Calculated properties

DFT-PBE run on IrPd3Si4 (Pm), +3% uniaxial strain along [001] finished: cell volume per atom = 15 Å³/atom
PET-MAD-S 1.6 (machine-learned potential) run on Sn3N4 (tin nitride) (P31c) finished: cell volume per atom = 17 Å³/atom
DFT-PBE run on Ni3PdGeSi3 (Pm), biaxial ε∥ = -2.25%, (100) plane finished: cell volume per atom = 13 Å³/atom
DFT (LDA) run on ordered Sn0.25Si0.25Ge0.5 (P-4m2), biaxial ε∥ = +1%, (001) plane finished: cell volume per atom = 25 Å³/atom
SevenNet-l3i5 (machine-learned potential) run on ordered Mg0.375Zn0.625O (Pm), Pm atomic arrangement with 46% mixed pairs finished: cell volume per atom = 12 Å³/atom
DFT-PBE run on YAlO3 (yttrium orthoaluminate) (R-3c) finished: cell volume per atom = 10 Å³/atom [experiment: YAlO3 (P63/mmc): volume = 12.34 Å³/atom (diffraction)]
r2SCAN+rVV10 run on ordered In0.75Ga0.25Te0.5Se0.5 (P3m1) finished: cell volume per atom = 31 Å³/atom
DFT-PBE run on Mg6Cu16Si7-type Ni16Ta6Ge7 finished: cell volume per atom = 13 Å³/atom
PBE+U run on Cr3YLa2O9 (P63cm) finished: cell volume per atom = 14 Å³/atom
DFT-PBEsol run on GeSi2N4 (R3m), at 4 GPa finished: cell volume per atom = 9 Å³/atom
DFT-PBEsol run on CuAl (R-3m) finished: cell volume per atom = 13 Å³/atom [experiment: CuAl (C2/m): volume = 14.03 Å³/atom (diffraction)]
DFT (LDA) run on ordered Sr0.5Ca0.5ZrO3 (Imm2) finished: cell volume per atom = 13 Å³/atom
DFT-PBE run on MoW2 (P-3m1), biaxial ε∥ = +1.5%, (0001) plane finished: cell volume per atom = 16 Å³/atom
DFT-PBEsol run on ordered GeSe0.5Te0.5 (R-3m) finished: cell volume per atom = 24 Å³/atom
PBE+rVV10L run on W2NbTa2C5 (R-3m), under an applied pressure of 10 GPa finished: cell volume per atom = 11 Å³/atom
DFT (LDA) run on CsAsF6 (R-3) finished: cell volume per atom = 15 Å³/atom
PET-MAD-S 1.6 (machine-learned potential) run on InCd2AgS4 (Pmn21) finished: cell volume per atom = 25 Å³/atom
PET-OMat-S (machine-learned potential) run on ordered Si0.375Ge0.625 (Pmm2), biaxial ε∥ = -1.5%, (100) plane finished: cell volume per atom = 22 Å³/atom
DFT-r2SCAN run on AlGa2ScO6 (Cm) finished: cell volume per atom = 11 Å³/atom
DFT-r2SCAN run on YAl3N4 (Pm-3m) finished: cell volume per atom = 10 Å³/atom
WC run on SnTi3 (Pm-3m) finished: cell volume per atom = 17 Å³/atom
DFT-PBE run on MnCoSb2As2 (Pm) finished: cell volume per atom = 19 Å³/atom
DFT-PBE run on PbNi2V2 (Pmc21) finished: cell volume per atom = 15 Å³/atom
DFT-PBE run on HfTiSe4 (P21/m), P21/m order with 50% unlike pairs finished: cell volume per atom = 22 Å³/atom